At the DFT (LDA) level, CdBa (#166) shows a calculated bandgap energy of 0.00 eV.

At the DFT (PBE) level, diamond-cubic Ge (#227) (under an applied pressure of 1.5 GPa) shows a calculated Eg^dir of 0.169 eV.

According to DFT (LDA), tetragonal YC2 (I4/mmm) (+1.5% shear strain between [001] and [100]) has a calculated bandgap energy of 0.00 eV. Experimentally, unstrained YC2 (I4/mmm) has a band gap of 0 eV (a metal, no gap).

According to GW (G₀W₀@PBE), zinc-blende ZnS (F-43m) (+3% biaxial strain in the (001) plane, other dimensions held) has a calculated Eg^dir of 3.023 eV. Experiment gives unstrained ZnS (sphalerite, F-43m) a band gap of 3.6 eV (at Γ).

At the DFT (PBEsol) level, cubic Li3Sb (-2.25% uniaxial deformation along [111]) shows a polycrystalline longitudinal elastic wave velocity vl of 4.625 km s⁻¹, a speed of sound (shear waves, polycrystal) of 2.879 km s⁻¹ and a Debye temperature derived from elastic moduli of 369.5 K.

At the HSE06@PBE level, brucite MgH2O2 (#164) (biaxially strained by +2% in the (0001) plane) shows a calculated bandgap energy of 6.19 eV.

According to DFT (PBEsol), Mg2H3F (Imma) has a polycrystalline longitudinal elastic wave velocity vl of 7.570 km s⁻¹, a speed of sound (shear waves, polycrystal) of 4.366 km s⁻¹ and a Debye temperature derived from elastic moduli of 663.2 K.

At the DFT (PBE) level, rock-salt ScS shows a density of states N(E) averaged over approximately EF ± 0.2 eV of 0.540 states/eV per atom, an avg. Fermi velocity vF of 7.165 10⁵ m/s, a direction-averaged Drude plasma frequency of 6.773 eV and a (ρλ)_avg over directions of 8.427 10⁻¹⁶ Ω m².

According to PET-OMat-S (machine-learned potential), Cu2AgNi (#123) (remark: without LO-TO splitting) has a highest optical phonon frequency at Γ of 232 cm-1.

At the DFT (r2SCAN) level, W2NbCN2 (#187) shows an elastic stiffness coefficient c33 of 855.0 GPa, an elastic stiffness coefficient c44 of 224.6 GPa, a Poisson's ratio from the Hill-averaged bulk and shear moduli of 0.230, a polycrystalline longitudinal elastic wave velocity vl of 7.338 km s⁻¹, a speed of sound (shear waves, polycrystal) of 4.346 km s⁻¹ and a Debye temperature derived from elastic moduli of 655.6 K.

At the HSE06@PBE level, CaMg2As2 (P-3m1) (at 4 GPa) shows a calculated bandgap energy of 1.82 eV.

According to DFT (r2SCAN), InAg2Au (#164) has a density of states N(E) averaged over approximately EF ± 0.2 eV of 0.283 states/eV per atom and an avg. Fermi velocity vF of 11.05 10⁵ m/s.

According to GW (G₀W₀@PBEsol), ordered TiPtGe0.5Si0.5 (#115) (under +2.25% shear between [001] and [110]) has a calculated Eg^dir of 1.195 eV.

According to DFT (PBEsol), ordered CaTe0.25Se0.75 (#221) has a Hill shear modulus of 31.72 GPa, an aggregate Young's modulus Y (VRH) of 78.09 GPa, an ω_max(Γ) of the simulation cell of 235.8 cm-1, a mixing energy relative to CaSe and CaTe in the Fm-3m structure of 36.55 meV/atom, a Poisson's ratio from the Hill-averaged bulk and shear moduli of 0.231 and a polycrystalline longitudinal elastic wave velocity vl of 4.726 km s⁻¹.

At the DFT (PBE) level, Zn2SrSb2 (#164) (biaxially strained by +1.5% in the (0001) plane) shows a volume of 28.5 Å^3/atom. Experimentally, unstrained Zn2SrSb2 (P-3m1) has a volume of 27.06 Å³/atom (diffraction).

At the EAM (force field) level, PtCu3 (#225) shows a volume of 12.0 Å^3/atom.